Crystal, Space group, System, Functional, Remark, Highest Γ-point phonon frequency [cm-1], lab value
CoPdZn2N, P4/mmm, -, HSE06, without LO-TO splitting, 704, -
Ca2HfVSb4, P2/m, on the lattice of Ca2HfZrSb4, PBEsol, without LO-TO splitting, 194, -
ZrPdSn, P63mc, -, PBEsol, without LO-TO splitting, 208, -
Al₇AgCa₂, P4̄m2, -, PET-MAD-S 1.6 (machine-learned potential), without LO-TO splitting, 398, -
CdSn₄S₃Se₂, I4mm, constrained to the Pb₄CdS₃Se₂ lattice, SevenNet-0 (machine-learned potential), without LO-TO splitting, 237, -
Cd₂Zn, Fm3̄m, -, HSE06, without LO-TO splitting, 144, -
Ga₂Mn₂YC, P4/mmm, "-3% [100] uniaxial strain, lateral dimensions fixed", MACE-MPA-0 (machine-learned potential), without LO-TO splitting, 544, -
PdCuHf₂, Fm3̄m, -, PET-OMat-S (machine-learned potential), without LO-TO splitting, 129, -
TiZr₂Se₄S₂, C2/m, -, r2SCAN+D3(BJ), without LO-TO splitting, 329, -
Al₂Ga₃N₄Sb, R3m, -, PBEsol, without LO-TO splitting, 761, -
ordered Ga₀.₅Al₀.₅P, R3m, +0.75% equibiaxial strain in (0001), PET-OMAD-S (machine-learned potential), without LO-TO splitting, 425, -
MoW₂Nb₂Ta, Cmmm, -, HSE06, without LO-TO splitting, 233, -
Na₃Ba₂CaP₂Bi, Amm2, -, r2SCAN+D4, without LO-TO splitting, 222, -
B2 nickel monoaluminide, Pm3̄m, [110]–[001] shear strain: +4.5%, PBEsol, without LO-TO splitting, 336, -
La2PtAu, Amm2, -, PET-MAD-S 1.6 (machine-learned potential), without LO-TO splitting, 125, -
Cs₃SO₄Br, P4̄3m, -, PBEsol, without LO-TO splitting, 1021, -
V3WSi2, Fmm2, -, PBEsol, without LO-TO splitting, 522, -
3R-molybdenum diselenide, -, uniaxial strain ε = +0.75% along [112̄0], PET-OMAD-S+D3(BJ) (machine-learned potential), without LO-TO splitting, 353, "MoSe2 (bilayer, P63/mmc): highest zone-centre phonon 354 cm⁻¹ (few layers, 2 layers, 4 K, near-resonant Raman)"
zincblende magnesium sulphide, -, -, r²SCAN, without LO-TO splitting, 339, MgS (Fm-3m): highest zone-centre phonon 240 cm⁻¹ (infrared spectroscopy)
ScCo3B2, P6/mmm, +2% uniaxial strain along [11-20], HSE06, without LO-TO splitting, 652, -
Co₄MoTi₅, P4/mmm, "under biaxial strain of +1.5% in the (110) plane, other dimensions fixed", EAM (force field), without LO-TO splitting, 260, -
cesium hexabromotungstate(V) (CsWBr₆), R3̄m, +4.5% equibiaxial strain in (0001), HSE06, without LO-TO splitting, 230, -
RbIF₆, R3̄m, -, PBEsol, without LO-TO splitting, 560, -
CoTiSi, P4/nmm, pressure: 5 GPa, PBEsol, without LO-TO splitting, 447, -